First-principles data

We ran Stillinger-Weber (force field) on Cd6S2Se3Te (P31m) and found that its volume is 27.6 Å³ per atom.

When Ge2Si (#44) (at 4 GPa) is calculated with PBE, the volume is 21.6 Å³ per atom.

When the Nd-Mn-Ga compound Nd3MnGa10 (#47) is calculated with PBE, the volume is 20.5 Å³ per atom.

We ran PBEsol on paraelectric TaLiO3 (-2% uniaxial strain along [0001]) and found that its volume is 10.5 Å³ per atom. In the lab, unstrained TaLiO3 (R3c) shows a volume of 10.56 Å³/atom (diffraction).

We ran LDA on Ge3C (#160) (at 4 GPa) and found that its volume is 15.7 Å³ per atom.

When Ti2RuFeO6 (titanium ruthenium iron oxide) (#146) is calculated with AM05, the volume is 10.2 Å³ per atom.

When ZrSiC2 (#187) is calculated with rev-vdW-DF2, the volume is 13.4 Å³ per atom.

We ran PET-MAD-S 1.6 (machine-learned potential) on the Ti-Nb-Cu compound Ti2NbCu3 (#156) (at 15 GPa) and found that its volume is 13.2 Å³ per atom.

When ZrPtS4 (zirconium platinum sulfide) (#10) is calculated with PET-OMAD-S+D3(BJ) (machine-learned potential), the volume is 18.3 Å³ per atom.

We ran PBEsol on Sc8O8STe3 (#123) and found that its volume is 15.3 Å³ per atom.

We ran PBEsol on proustite (Ag3AsS3) (+1.5% uniaxial strain along [0001]) and found that its volume is 20.5 Å³ per atom. When unstrained Ag3AsS3 (R3c) is measured, the volume is 21.03 Å³/atom (300 K, diffraction).

When Li3Ni4SbO8 (C2/m) is calculated with PBE+U, the volume is 9.6 Å³ per atom.

We ran PET-MAD-S 1.6 (machine-learned potential) on SnHgSeTe (#46) (at 6 GPa) and found that its volume is 24.8 Å³ per atom.

We ran PBE+U on BiTlCo2O6 (bismuth thallium cobalt oxide) (#99) and found that its volume is 13.5 Å³ per atom.

When BeCu3O4 (beryllium copper oxide) (#156) is calculated with SevenNet-l3i5 (machine-learned potential), the volume is 10.3 Å³ per atom.

When Sn2SSe (#38) (-1% biaxial strain in the (001) plane) is calculated with rev-vdW-DF2, the volume is 25.1 Å³ per atom.

When B2Te5 (I4/m) is calculated with PBEsol, the volume is 25.4 Å³ per atom.

We ran PBEsol on Ag4OS (#215) and found that its volume is 20.8 Å³ per atom.

We ran Stillinger-Weber (force field) on CdHgS2 (cadmium mercury sulfide) (#115) (+2% uniaxial strain along [110]) and found that its volume is 25.2 Å³ per atom.

We ran PET-MAD-S 1.6 (machine-learned potential) on Sc3InN4 (scandium indium nitride) (#12) (-2% biaxial strain in the (001) plane) and found that its volume is 11.3 Å³ per atom.

When InAlSc3YN6 (#25) (-0.8% uniaxial strain along [100]) is calculated with MACE-MPA-0 (machine-learned potential), the volume is 11.8 Å³ per atom.

When FeI3 (iron iodide) (#193) is calculated with rev-vdW-DF2, the volume is 31.3 Å³ per atom.

When PbZnTe2 (P3m1) is calculated with SevenNet-l3i5 (machine-learned potential), the volume is 37.0 Å³ per atom.

We ran PBE on Si3Ge2Sn (P3m1) (+1% uniaxial strain along [1-100]) and found that its volume is 23.9 Å³ per atom.

We ran MACE-MPA-0 (machine-learned potential) on Zr4CP4 (#139) and found that its volume is 24.4 Å³ per atom.

We ran AM05 on Cu (Fm-3m) and found that its volume is 11.2 Å³ per atom. Experiment gives it a volume of 11.83 Å³/atom (diffraction).

We ran r²SCAN on SnZrSe4 (I-4) and found that its volume is 32.9 Å³ per atom.

We ran PET-OMat-S (machine-learned potential) on Sc3In2N5 (I4/mmm) and found that its volume is 12.1 Å³ per atom.

We ran PBE on PdTe2 (P-3m1) (-0.8% biaxial strain in the (0001) plane) and found that its volume is 25.4 Å³ per atom. Experimentally, unstrained PdTe2 (P-3m1) has a volume of 23.90 Å³/atom (113 K, diffraction).

We ran PBEsol on cadmoselite (CdSe) and found that its volume is 28.3 Å³ per atom. In experiments on CdSe (P63mc), the volume is 28.05 Å³/atom (diffraction).

We ran PET-OMAD-S (machine-learned potential) on TlPI4 (#65) and found that its volume is 38.9 Å³ per atom.

When Al2SbP (#160) is calculated with MACE-MPA-0+D3(BJ) (machine-learned potential), the volume is 23.9 Å³ per atom.